Zn₂AsBr (R3m), +2.25% uniaxial deformation along [112̄0]
functional: PET-OMAD-S (machine-learned potential)
energy relative to the unstrained cell: 2.560 meV/atom
uniaxial stress, positive in tension: 1.405 GPa

ScFeBC (P4mm)
functional: MACE-MPA-0 (machine-learned potential)
remark: without LO-TO splitting
highest zone-center phonon: 1049 cm-1

Al4PAs3 (Pmm2), +3% biaxial strain in the (001) plane
functional: DFT-PBEsol
remark: without LO-TO splitting
highest zone-center phonon: 398 cm-1

Ni₂PI (P3m1)
functional: MACE-MPA-0 (machine-learned potential)
remark: doubtful: it relaxed to a cell whose proportions differ from the given one's by over 8%
lowest optical phonon at the zone centre (negative if imaginary): 68.98 cm⁻¹

spinel Y₂MgSe₄
functional: DFT-PBE
lowest optical phonon at the zone centre (negative if imaginary): 47.38 cm⁻¹

LiOH (P4/nmm), (001) plane strained biaxially by -2%
functional: HSE06@PBE
calculated smallest direct gap: 6.336 eV

BaPbNb₂O₆ (P4/mmm)
functional: DFT-PBEsol
density: 7.805 g/cm³
mean distance to the nearest neighbour: 2.194 Å
lattice constant a: 4.052 Å
lattice constant c: 8.116 Å
mean distance from the Nb site to its 6 nearest neighbours: 2.027 Å

NaLaZr2O6 (P4/mmm)
functional: DFT-r2SCAN
remark: doubtful
electron effective mass: 0.63 m_e

hexagonal RbMgF₃, (0001) plane strained biaxially by +2.4%
functional: PBE0@PBE
calculated band gap: 9.77 eV

Sr4Ti3O10 (I4/mmm), -0.8% uniaxial strain along [100]
functional: PET-OMat-S (machine-learned potential)
volume: 12.9 Å³/atom

In₂Au₂O₃Se₃ (C2)
functional: DFT-PBEsol
mean distance from the Se site to its 2 nearest neighbours: 2.407 Å

NiCu₄ (R3̄m)
functional: PET-OMat-S (machine-learned potential)
elastic constant C44: 49.09 GPa
Poisson's ratio (Hill average): 0.329
longitudinal speed of sound in a polycrystal: 5.107 km/s
transverse speed of sound in a polycrystal: 2.581 km/s
elastic Debye temperature: 381.4 K

W2C (Pbcn), -0.8% uniaxial strain along [001]
functional: DFT-PBEsol
density of states within about 0.4 eV of the Fermi level: 0.473 states/eV per atom
energy relative to the unstrained cell: 1.074 meV/atom
uniaxial stress, positive in tension: -3.320 GPa

face-centered cubic Tl
functional: DFT-PBEsol
density of states within about 0.2 eV of the Fermi level: 0.568 states/eV per atom
Drude plasma energy (mean over directions): 9.184 eV
resistivity times mean free path, ρλ (mean over directions): 7.877 10⁻¹⁶ Ω m²

Sn₄S₃Se₅ (Cm)
functional: SevenNet-l3i5+D3(BJ) (machine-learned potential)
volume: 24.9 Å³/atom

ZrTi3N4 (Pm-3m)
functional: DFT-PBE
remark: doubtful: it includes the strain energy of another functional's geometry
formation energy: -1.65 eV/atom

ThIr₂ (Fd3̄m)
functional: DFT-r2SCAN
density of states within about 0.2 eV of the Fermi level: 0.929 states/eV per atom

H₄MgCdO₄, 2D sheet
functional: DFT-PBE
ionization potential: 4.13 eV

Mn₃Fe₂Ni₅ (P4/mmm)
functional: WC
magnetic moment: 2.03 μB/atom

VS₂, 2D sheet, in-plane uniaxial ε = +1.5%, ⊥ shortest lattice translation
functional: DFT-PBEsol
lowest optical phonon at the zone centre (negative if imaginary): 247.7 cm⁻¹

gamma-NaFeO₂
functional: DFT-PBEsol
remark: doubtful
hole mass (harmonic mean over directions): 3.890 m_e

TlPbClI₂ (P4/mmm), at 1.5 GPa
functional: DFT-PBEsol
lattice constant a: 6.097 Å
lattice constant c: 5.361 Å
density: 5.839 g/cm³
mean distance to the nearest neighbour: 3.104 Å
shortest distance from Pb to its first shell of neighbours: 2.680 Å
longest distance from Pb to its first shell of neighbours: 2.680 Å

PtS (P42/mmc), +1.8% shear strain between [110] and [001]
functional: DFT-PBEsol
lowest optical phonon at the zone centre (negative if imaginary): 107.2 cm⁻¹

zinc-blende CuCl (F-43m), +0.75% biaxial strain in the (110) plane
functional: DFT-PBEsol
remark: without LO-TO splitting
highest zone-center phonon: 187 cm-1
experiment: unstrained CuCl (F-43m): highest zone-centre phonon = 173 cm⁻¹ (single crystal, 80 K, Raman)

vacancy-ordered double perovskite Cs2TeCl6 (Fm-3m), -1% biaxial strain in the (001) plane
functional: DFT-PBEsol
lowest optical phonon at the zone centre (negative if imaginary): 43.48 cm⁻¹
mean electronic relative permittivity: 3.442
long-wavelength refractive index (mean over directions): 1.855
birefringence (extraordinary less ordinary index): -0.001

Al3P2As (Imm2), on the lattice of Ga3P2As
functional: DFT-PBE
hole mass (harmonic mean over directions): 0.346 m_e

Ga3PAsSb (Imm2)
functional: SevenNet-0 (machine-learned potential)
volume: 24.4 Å³/atom

ZrTi3O8 (C222), +3% uniaxial strain along [001]
functional: DFT-r2SCAN
electron effective mass: 0.70 m_e

ReMo₃S₈ (Imm2)
functional: r2SCAN+rVV10
density of states within about 0.4 eV of the Fermi level: 0.230 states/eV per atom

CdZn₃Te₄ (P3m1), +1.5% [0001] uniaxial strain, lateral dimensions fixed
functional: SevenNet-l3i5 (machine-learned potential)
energy relative to the unstrained cell: 1.771 meV/atom
uniaxial stress, positive in tension: 1.191 GPa

Ti₈C₅ (R3̄m)
functional: DFT-PBEsol
formation energy: -0.80 eV/atom

cubic TiS₂ (Fd3̄m), at 2 GPa
functional: PET-OMAD-S (machine-learned potential)
lowest optical phonon at the zone centre (negative if imaginary): 133.7 cm⁻¹